Simulation summary

indium(II) selenide (InSe), 2D sheet, strained +2% along both in-plane axes by DFT (LDA) (remark: without LO-TO splitting) → highest optical phonon frequency at Γ 227 cm^-1
lead palladium fluoride PbPdF4 [No. 140] by r2SCAN0 → computed electronic band gap 4.17 eV
beta-trisilicon tetranitride [No. 176], -0.8% (11-20) biaxial strain by DFT-PBEsol → static k value 8.2 [experimental value: unstrained Si3N4 (P63/m): static permittivity = 7.9 (ceramic, hot-pressed, at 10 GHz)]
magnesium germanium nitride (MgGeN2) [No. 160], -1.6% (0001) biaxial strain by PBE0@PBE → computed electronic band gap 2.34 eV [experimental value: MgGeN2 (Pna21): band gap = 4.28 eV (film, optical transmittance)]
MoS2, sheet, -1.5% uniaxial strain along a shortest lattice vector by DFT-r2SCAN → ionization potential (IP) 6.13 eV
HfTiTa2Si8 [Pm], -3.6% biaxial strain in the (001) plane by DFT-PBE → density of electronic states g(E) within roughly 0.4 eV on either side of the Fermi level 0.399 states/eV per atom, strain energy 41.28 meV atom⁻¹, mean biaxial stress (tension positive) -12.56 GPa
cadmium metasilicate (CdSiO3) [No. 8] by DFT-r2SCAN → average distance from the Cd site to its first coordination shell 2.243 Å
Cs4RhAgC4 [P-3m1] by PET-OMat-S (machine-learned potential) → Hill shear modulus 8.94 GPa, VRH-averaged elastic modulus E 24.19 GPa, second-order elastic constant C11 28.31 GPa, second-order elastic constant C12 19.04 GPa, second-order elastic constant C13 5.42 GPa, second-order elastic constant C33 181.1 GPa
cinnabar-type mercuric telluride, +1% (0001) biaxial strain by DFT-PBE → strain energy 0.318 meV atom⁻¹, mean biaxial stress (tension positive) 0.141 GPa
cubic perovskite MoO3Pb, keeping the BaMoO3 lattice by DFT-r2SCAN → bulk modulus B 172 GPa
In3Ga2P2As3 [R3m], +0.5% biaxial strain in the (0001) plane by SevenNet-0 (machine-learned potential) → V/N 26.1 Å3/atom
alpha-cristobalite GeO2 [P41212] by CHGNet 0.3.0 (machine-learned potential) → bulk modulus B 20 GPa [experimental value: GeO2 (rutile, P42/mnm): bulk modulus = 265 GPa]
vacancy-ordered double perovskite potassium bromoplatinate, +1.5% (001) biaxial strain by DFT (LDA) (remark: without LO-TO splitting) → highest optical phonon frequency at Γ 248 cm^-1 [experimental value: unstrained K2PtBr6 (cubic, Fm-3m): highest zone-centre phonon = 251 cm⁻¹ (powder, infrared and INS)]
Ru11Pt [Pmm2], +1.5% uniaxial strain along [100] by DFT-r2SCAN → maximum distance from Pt to its first-shell neighbors 2.749 Å, mean strain normal to the load axis -0.375 %
RbHS [P21/m] by SevenNet-0 (machine-learned potential) → ΔHf -0.80 eV per atom [experimental value: RbHS (R-3m): formation enthalpy = -62.4 kcal/mol, or -0.902 eV/atom (298 K)]
InSbSe3 [R3m] by PBE+D3(BJ) → second-order elastic constant C13 22.89 GPa, second-order elastic constant C33 40.16 GPa, second-order elastic constant C44 12.57 GPa, Hill-averaged Poisson ratio 0.303